Calculated properties

According to DFT (LDA), MnGe (space group P213) has a DOS within ~0.2 eV of EF of 0.853 states/eV per atom, an electron spin polarization in an energy window around EF of 5.50 % and a maximum atom-resolved spin moment of 1.856 Bohr magnetons. Measurements on it find an ordered moment of 1.83 μB (B20 cubic, for Mn, 10 K, neutron powder diffraction).